Calculated properties

When RaCd$_{18}$Zn$_{17}$Se$_{36}$ (P$\bar{4}$m2) is calculated with HSEsol, the magnetization M is 0.0 Bohr magnetons per atom.
When Na3Ba2AgTe4 (P-3m1) is calculated with DFT-HSE06, the calculated bandgap energy is 2.6 eV.
We ran r2SCAN+rVV10 on Cs$_{3}$AsS$_{4}$ (Pnma) and found that its atomic volume is 34 Å^3/atom.
When La$_{3}$Si$_{4}$ (Immm) is calculated with DFT-r2SCAN, the magnetization M is 0.1 Bohr magnetons per atom.
When CoVO$_{4}$ (Cc) is calculated with r2SCAN+U, the bulk modulus B$_{0}$ is 190 GPa.
When ScTi$_{8}$N$_{11}$ (P$\bar{1}$) is calculated with DFT-r2SCAN, the enthalpy of formation is -1.7 eV atom⁻¹.
We ran DFT-r2SCAN on Hf$_{2}$TaN$_{2}$ (P4/nmm) and found that its bulk modulus B$_{0}$ is 256 GPa.
We ran DFT-r2SCAN on NaLi$_{2}$BO$_{3}$ (Pmmn) and found that its magnetization M is 0.0 Bohr magnetons per atom.
When FeCoPd (P4mm) is calculated with DFT-r2SCAN, the enthalpy of formation is -0.1 eV atom⁻¹.
When CoAl2VO6 (R3) is calculated with DFT-HSE06, the calculated bandgap energy is 2.9 eV.
When the (0 1 1) facet of weberite Ca$_{2}$Sb$_{2}$O$_{7}$ is calculated with DFT-r2SCAN (remark: may be polar), the specific surface energy is 1.7 J m⁻².
When Ba$_{16}$ThSn$_{15}$O$_{48}$ (Fm$\bar{3}$m) is calculated with B3LYP, the calculated bandgap energy is 2.8 eV.
When the (001) surface of Ni4Cd2Ga3 (I4/mmm) (no spin) is calculated with DFT-r2SCAN, the specific surface energy is 0.8 J m⁻².
When α-CuInSe$_{2}$ is calculated with DFT-r2SCAN, the atomic volume is 25 Å^3/atom. As measured, it has a volume of 24.30 Å³/atom (293 K, diffraction).
When Ba$_{4}$AgCu$_{3}$S$_{4}$F$_{4}$ (P$\bar{4}$2m) is calculated with DFT-HSE06, the calculated bandgap energy is 2.8 eV.
When Zn$_{3}$BePoTe$_{3}$ (R3m) is calculated with r2SCAN+rVV10, the bulk modulus B$_{0}$ is 52 GPa.
We ran DFT-r2SCAN on TiMoN$_{2}$ (Pnma) and found that its bulk modulus B$_{0}$ is 332 GPa.
We ran DFT-r2SCAN on pyrochlore Lu2V2O7 (Fd-3m) and found that its atomic volume is 11 Å^3/atom.
When Ba3SiO4(O2) (C2/c) is calculated with DFT-r2SCAN, the mass per unit volume is 5.32 g/cc, the ΔE vs. competing phases is 72 meV/atom and the cohesion energy is 5.62 eV atom⁻¹.
We ran DFT-r2SCAN on Li$_{3}$Pd$_{2}$H$_{3}$ (I4/mmm) (no spin) and found that its atomic volume is 10 Å^3/atom.
When the (001) surface of KBaScMoO6 (P42/mmc) is calculated with DFT-r2SCAN, the specific surface energy is 1.0 J m⁻².
We ran DFT-HSE06 on SnO2 (Pbcn) and found that its calculated bandgap energy is 3.1 eV. Experiment gives SnO2 (tetragonal, P42/mnm) a band gap of 3.6 eV.
We ran DFT-r2SCAN on the point defect $\mathrm{H_{i}}$ in AlTaN$_{2}$ (P6$_{3}$/mmc) and found that its E$_{b}$ of one added H atom is -1.84 eV, its change in cell volume induced by one extra hydrogen atom is 3.2 Å^3 and its net cell magnetic moment change ΔM for one added H atom is 0.00 μB.
We ran DFT-HSE06 on MgIn10Se8S8 (R-3m) and found that its calculated bandgap energy is 1.0 eV.
We ran r2SCAN+rVV10 on NiIn$_{8}$Se$_{7}$ (R3m) and found that its enthalpy of formation is -0.5 eV atom⁻¹.
We ran DD-RSH-CAM on α-V$_{2}$O$_{5}$ (Pmmn) and found that its calculated lowest direct band-to-band transition energy minus band gap in DD-RSH-CAM is 0.34 eV.
We ran DFT-r2SCAN on Ti$_{5}$Pt$_{2}$B$_{8}$ (P$\bar{3}$m1) and found that its shear modulus is 163 GPa and its Young's modulus is 397 GPa.
When the (001) surface of Ta5C3N3 (C2/m) is calculated with DFT-PBEsol, the specific surface energy is 1.4 J m⁻².
We ran DFT-r2SCAN on ScGa$_{15}$N$_{16}$ (I$\bar{4}$3m) and found that its magnetization M is 0.0 Bohr magnetons per atom.
When Na$_{5}$TlCo$_{2}$Hf$_{2}$V$_{6}$O$_{24}$ (C2) is calculated with DFT-r2SCAN, the bulk modulus B$_{0}$ is 75 GPa.
We ran r2SCAN+rVV10 on Fr2HgO2 (I4/mmm) and found that its atomic volume is 29 Å^3/atom.
We ran DFT-r2SCAN on Ga9Ge2SiBiAs5 (P3m1) and found that its mass per unit volume is 5.47 g/cc, its ΔE vs. competing phases is 73 meV/atom, its cohesion energy is 3.22 eV atom⁻¹ and its electronic DOS g(E$_{F}$) is 0.08 per eV per atom.